In the lab, Fe3Ge (Fm-3m) shows a saturation moment per atom of 1.323 μB (saturation magnetisation). According to DFT-r2SCAN, D03 Fe3Ge has a magnetic moment per atom of 1.68 μB/atom. At the DFT-PBEsol level, tetragonal YMn2C2 (space group I4/mmm) (spin-unpolarized) shows a density of states N(E) averaged over approximately EF ± 0.4 eV of 0.894 states/eV per atom and an E − EFM (FM-initialized reference) of 10.06 meV per Mn atom. At the TM level, tetragonal LaPtPO (space group P4/nmm) (remark: doubtful: it includes the strain energy of another functional's geometry) shows a formation energy per atom of -1.96 eV per atom. At the DFT-PBEsol level, TiCo6Si5 (space group Cmmm) (at 1.5 GPa) shows a first-shell Ti bond distance (max.) of 2.802 angstrom and a (V − V0)/V0 of -0.645 %. Measurements on Te (P3121) at ambient pressure find a volume of 33.99 Å³/atom (diffraction). According to DFT-r2SCAN, cubic Te (space group Pm-3m) (at 3 GPa) has a volume per atom of 30.9 Å³/atom. According to MACE-MPA-0 (machine-learned potential), monoclinic CoCuInSb (space group P2/m) (+1.6% axial strain in the [010] direction) has a volume per atom of 18.2 Å³/atom. According to DFT-HSE06, orthorhombic ScBiO4 (space group Cmmm) (+0.5% (010) biaxial strain) has a calculated band-gap energy of 1.78 eV. Measurements on Co (Fm-3m) find a volume of 11.17 Å³/atom (diffraction). According to DFT (LDA), fcc Co has a volume per atom of 10.0 Å³/atom. According to mBEEF, cubic Mn3Ge (space group Pm-3m) (strained +3% in shear between [001] and [110]) (remark: doubtful) has a strain energy per atom of 2.499 meV per atom and a τ_shear of 2.550 GPa. At the DFT-HSE06 level, monoclinic BaSbO3 (space group C2/m) (+2.25% uniaxial deformation along [001], cell otherwise fixed) (remark: doubtful) shows a hole effective mass (harmonic mean over directions) of 0.619 m0. According to DFT-PBEsol, SrZn2PbTe4 (space group P2/m) has a mean distance between the zinc site and the 6 closest atoms of 2.888 angstrom. At the PET-OMat-S (machine-learned potential) level, YSc2Al2N5 (space group C2/m) (-1% biaxial strain in the (001) plane) shows a strain energy per atom of 3.140 meV per atom and a mean in-plane stress σ∥ (positive = tensile) of -4.629 GPa. At the DFT (LDA) level, Cd4Zn4Se7Te (space group Pmm2) (remark: doubtful: it includes the strain energy of another functional's geometry) shows a formation energy per atom of -0.46 eV per atom. According to r2SCAN+rVV10, Sc2Se (space group P-3m1) has an a-axis length of 3.632 angstrom, a unit-cell parameter c of 17.78 angstrom, a volumetric mass density of 4.142 g/cm3 and an average nearest-neighbor distance of 2.815 angstrom. At the MS1 level, cubic CoV (space group Pm-3m) (remark: doubtful: the average over energy may be far from the value at the Fermi level itself, and can even change the other way) shows a density of states N(E) averaged over approximately EF ± 0.2 eV of 0.502 states/eV per atom. At the HISS level, orthorhombic Sn2Si4C5Ge (space group Pmm2) shows a volume per atom of 13.3 Å³/atom. According to DFT-HSE06, trigonal ordered Ta0.5Nb0.5WSe3Te (space group P3m1) has a calculated band-gap energy of 0.00 eV. According to HSEsol, BaPtGe2 (space group R-3m) has a calculated band-gap energy of 0.00 eV. At the PET-MAD-S 1.6 (machine-learned potential) level, tetragonal Nb2VAu2 (space group I4/mmm) shows a bulk modulus of 156 GPa. At the PET-OMat-S (machine-learned potential) level, orthorhombic La2Al (space group Pnma) shows a volume per atom of 30.8 Å³/atom. Experiment gives unstrained AgGaO2 (3-layer polytype, R-3m) a band gap of 2.5 eV (powder, diffuse reflectance). At the DFT-r2SCAN level, alpha-AgGaO2 (space group R-3m) (+0.75% biaxial strain in the (0001) plane) shows a calculated band-gap energy of 1.06 eV. At the SOGGA level, rhombohedral Sn2Cd3S3Se2 (space group R3m) shows an electron effective mass m* of 0.63 m0. At the PET-MAD-S 1.6 (machine-learned potential) level, cubic Zr3Ru (space group Pm-3n) (remark: doubtful: the cell is unstable against strain in DFT) shows a C11 of 145.3 GPa, a C12 of 97.48 GPa and a C44 of -32.16 GPa. According to rVV10, rhombohedral K3Ag3SbAs (space group R3m) (at 3 GPa) has a volume per atom of 26.9 Å³/atom. At the WC level, orthorhombic Rh2Co3 (space group Fmmm) (at 5 GPa) shows a magnetic moment per atom of 1.21 μB/atom. At the optB86b-vdW level, CrCo2 (space group Cmcm) (-1% biaxial strain in the (001) plane) shows a density of states N(E) averaged over approximately EF ± 0.2 eV of 1.137 states/eV per atom. According to PET-OMat-S (machine-learned potential), tetragonal YCuZnIn2 (space group I4mm) has a C44 of 30.41 GPa, a ν (Hill average) of 0.334, a longitudinal acoustic velocity (polycrystalline average) of 3.876 km/s, a S-wave velocity of the polycrystalline material of 1.936 km/s and a Debye temperature ΘD from the average sound velocity of 234.0 K. According to DFT-PBEsol, tetragonal Mn2Ti2CSi2 (space group I4/mmm) has a C13 of 77.52 GPa, a C33 of 399.3 GPa, a C44 of 65.76 GPa, a largest atomic spin magnetic moment of 0.754 Bohr magnetons, a ν (Hill average) of 0.272 and a longitudinal acoustic velocity (polycrystalline average) of 8.021 km/s. At the HISS level, cubic Mo3Pd (space group Pm-3n) shows a density of states N(E) averaged over approximately EF ± 0.2 eV of 0.652 states/eV per atom. At the DFT-PBEsol level, Sr4SeTe3 (space group Cmmm) (-1.2% uniaxial strain along [100]) shows a calculated min. direct gap of 1.552 eV. At the DFT-r2SCAN level, tetragonal Sr3Zr2Se7 (space group I4/mmm) shows a volume per atom of 29.2 Å³/atom. At the r2SCANh level, Ba2BiH (space group P4/nmm) shows a calculated min. direct gap of 1.369 eV.